Computed values

O$_{4}$SiSn (space group P2$_{1}$), -1.5% biaxial strain in the (010) plane
functional: PBE0@PBE
calculated smallest direct gap: 5.147 eV

β-HGaO2 (space group Pmn21), +2% biaxial strain in the (001) plane, other dimensions held
functional: HSE06@PBE
calculated smallest direct gap: 4.633 eV
lab value: HGaO2 (α, orthorhombic, Pnma): optical gap 5.27 eV (direct allowed, sol-gel film on quartz annealed at 300 C, UV-VIS absorption)

KLaTi2O6 (space group I-42m)
functional: SCAN
calculated smallest direct gap: 2.347 eV

Hf$_{3}$O$_{8}$Zr (space group P$\bar{4}$2m)
functional: GLLB-SC
calculated smallest direct gap: 7.722 eV

AlInN$_{4}$Sc$_{2}$ (space group Cm)
functional: r2SCAN+D3(BJ)-ATM
calculated smallest direct gap: 1.935 eV

CaCd$_{2}$Sb$_{2}$ (space group P$\bar{3}$m1)
functional: HSE06@PBE
remark: doubtful: the step to a band edge, which was taken from another method's bands, may not hold here
calculated smallest direct gap: 0.612 eV

Hf2TiSiO8 (space group I-4m2)
functional: LAK
calculated smallest direct gap: 4.234 eV

fluorite-type MgF2 (space group Fm-3m)
functional: DFT-HSE06
calculated smallest direct gap: 9.411 eV
lab value: MgF2 (P42/mnm): optical gap 11.8 eV (single crystal)

Ba2ZrTiO6 (space group Fm-3m)
functional: PBE0
calculated smallest direct gap: 4.502 eV

zinc-blende GeC (space group F-43m)
functional: LDA (VWN)
calculated smallest direct gap: 3.438 eV

CdO$_{6}$Si$_{2}$Zn (space group R3)
functional: DFT-r2SCAN
calculated smallest direct gap: 3.889 eV

Ge$_{3}$O$_{8}$Ti (space group Immm)
functional: DFT-PBE
calculated smallest direct gap: 1.742 eV

AlGaN$_{2}$ (space group P3m1), +1% biaxial strain in the (11-20) plane
functional: HSE06@PBE
calculated smallest direct gap: 4.012 eV

Al$_{2}$GaNP$_{2}$ (space group P3m1), at 4.5 GPa
functional: r2SCAN0
calculated smallest direct gap: 1.203 eV

AlGa$_{3}$N$_{4}$ (space group P3m1)
functional: GW (G0W0@PBE)
calculated smallest direct gap: 3.610 eV
lab value: AlGa3N4 (alloy, P63mc): band gap 3.95 eV (film, 106 nm, 300 K, spectroscopic ellipsometry)

hexagonal CdSe, +0.75% biaxial strain in the (0001) plane
functional: DFT-HSE06
calculated smallest direct gap: 1.630 eV
lab value: unstrained CdSe (P63mc): band gap 1.7 eV (bulk)

BiGaO3 (space group R3c), -0.75% biaxial strain in the (0001) plane
functional: HSE06@PBE
calculated smallest direct gap: 4.622 eV

Ga$_{5}$In$_{3}$N$_{8}$ (space group P3m1)
functional: DFT-HSE06
calculated smallest direct gap: 1.269 eV

HfSSe, sheet
functional: RPBE
calculated smallest direct gap: 1.712 eV

γ-CuI (space group F$\bar{4}$3m), at 2 GPa
functional: GW (G0W0@PBE)
calculated smallest direct gap: 1.833 eV
lab value: CuI (zincblende, F-43m) at ambient pressure: band gap 3.1 eV

tetragonal Bi₂ScAlO₆ (space group P4/mmm, tetragonal), at p = 2 GPa
functional: PBE0
calculated smallest direct gap: 2.832 eV

Bi$_{3}$GeSbSe$_{7}$ (space group P3m1)
functional: HSE03
remark: doubtful: the step to a band edge, which was taken from another method's bands, may not hold here
calculated smallest direct gap: 0.403 eV

CaCl2-type Br$_{2}$Ca, -1% uniaxial strain along [010]
functional: GLLB-SC
calculated smallest direct gap: 8.258 eV

AlNbO$_{6}$Pb$_{2}$ (space group P4/mmm), +3% uniaxial strain along [110]
functional: WC
calculated smallest direct gap: 0.837 eV